Simulation summary

- OsOF4 (space group P212121): r2SCAN+rVV10 formation energy per atom -1.72 eV atom⁻¹
- PPdS (space group P2_1/c, no. 14): HSE calculated direct gap Eg^dir 1.71 eV; vs measured: PPdS (Pbcn): band gap = 1.4 eV (single crystal, 300 to 450 K, thermal gap, twice the activation energy, resistivity vs temperature)
- LaRhSb (space group Pnma, no. 62): PBEsol, quasi-harmonic to first order mean linear thermal expansivity at 300 K calculated with the PBEsol functional 12.0 10⁻⁶/K, DFT-PBEsol average linear TEC in the range 300–1000 K 12.3 10⁻⁶/K, GGA-PBEsol mean Grüneisen coefficient at 300 K 2.05, isochoric thermal pressure coefficient at 300 K calculated with the PBEsol functional 3.71 MPa/K
- AgC4N3 (space group P-1, no. 2): HSE calculated band gap 3.89 eV
- F6HfRb2 (space group Fm-3m, no. 225): r²SCAN ρ 4.52 g cm⁻³, E_compound − E_competing phases 51 meV atom⁻¹, crystal binding energy relative to isolated atoms 5.11 eV atom⁻¹
- GaTc3Th2 (space group Cmcm, no. 63): PBEsol with the coupling to phonons Sommerfeld coefficient 27.41 mJ/(mol K²)
- InS2Ta (space group P-6m2, no. 187): r2SCAN with spin-orbit coupling mean spin-splitting energy ⟨ΔE⟩ at EF (r²SCAN) 110 meV
- AuCu3-type Pd3Y: isotropic Eliashberg theory in PBEsol superconducting Tc within the isotropic approximation to Eliashberg theory 0.0 K
- Hf2MgN3 (space group P-3m1, no. 164): r2SCAN+rVV10 smallest principal value of ħω_p 2.34 eV, integrated solar absorptance A_sol of an optically flat surface 53 %, quasi-static Q_LSPR (−ε1/ε2) at 633 nm 0.11, reflectance at 633 nm 43 %
- Sc2TlC (space group P63/mmc), wavelength: 633, thickness: 10: r²SCAN CIELAB chroma 8, integrated solar absorptance A_sol of an optically flat surface 49 %, visible light transmission (VLT) at 10 nm film thickness 36 %, width of the energy window where the principal components of Re ε differ in sign 0.29 eV, polarization contrast in reflectance at 633 nm 10 points
- Ba2ThSnO6 (space group C2/m): r2SCAN+rVV10 ρ 7.46 g cm⁻³, E_compound − E_competing phases 32 meV atom⁻¹, crystal binding energy relative to isolated atoms 6.27 eV atom⁻¹
- Tl3FeI2F4 (space group P4/mmm): r²SCAN (remark: or more) effective electron mass mn* in the direction of largest mass 50 m_e, effective hole mass mh* along the direction of largest mass 50 m_e
- Cu2Te6Tl3 (space group I4/mmm, no. 139): r2SCAN+rVV10 net magnetic moment μ 0.00 μB/atom
- SeSnTh (space group P4/nmm, no. 129): phonons alone in PBEsol, at 300 K 300 K mean free path of conduction electrons 17.3 nm
- In2Rh (space group P4/mmm, no. 123): r²SCAN formation energy per atom -0.42 eV atom⁻¹
- Cu3KNa2P2 (space group R-3m, no. 166): r²SCAN ρ 3.60 g cm⁻³, E_compound − E_competing phases -28 meV atom⁻¹, crystal binding energy relative to isolated atoms 3.12 eV atom⁻¹
- AuTlPb (space group Fmmm): r²SCAN formation energy per atom -0.06 eV atom⁻¹
- Ac2SeSrTe2 (space group Immm, no. 71): r2SCAN+rVV10 net magnetic moment μ 0.00 μB/atom
- K4Cu3Sn20 (space group R3): r2SCAN+rVV10 formation energy per atom -0.06 eV atom⁻¹
- BaCdO2 (space group Cmcm, no. 63), start: HSE06: G0W0@HSE06 (with r2SCAN's spin-orbit coupling added) min. Eg^dir (G0W0+SOC, HSE06 start) 3.42 eV, minimum direct gap minus fundamental gap (G0W0 on HSE06, with spin-orbit coupling) 0.31 eV
- GeH2·NH3·H2O (space group P21/c): r2SCAN+rVV10 formation energy per atom -0.43 eV atom⁻¹
- KLa3N2O2 (space group Cm, no. 8): GW (G0W0@r2SCAN) calculated band gap 2.17 eV
- Bi2ClF5 (space group Cm, no. 8): vdW-DF-cx calculated band gap 3.91 eV
- α-SnO (space group P4/nmm): HSE calculated direct gap Eg^dir 2.64 eV; vs measured: smallest direct gap = 2.27 eV
- Li11Cu7Sb2 (space group P-3m1): r²SCAN mean atomic volume 15.4 Å³/atom
- LaAgSi2 (space group Cmcm): r²SCAN mean atomic volume 20.5 Å³/atom
- AuClTe2 (space group Cmcm, no. 63): r2SCAN+rVV10 mean atomic volume 27.1 Å³/atom; vs measured: volume = 26.16 Å³/atom (diffraction)
- GeO4Si (space group P-42_1m, no. 113): r²SCAN calculated direct gap Eg^dir 5.34 eV
- InPd5Si (space group P4/mmm, no. 123): GGA-PBEsol electrical resistivity of a square nanowire 8 nm wide at 300 K 19.9 uOhm cm
- BeCs2F4 (space group Pnma, no. 62): r2SCAN, of the electrons alone, at long wavelengths real part of the refractive index 1.475, birefringence magnitude 0.001
- AsKSe2 (space group C2/c, no. 15): DD-r2SCANH with spin-orbit coupling DD-r²SCANH Eg(min. direct) − Eg(fundamental) 0.11 eV
- BaHK2Sb (space group P4/mmm, no. 123): HSE net magnetic moment μ 0.00 μB/atom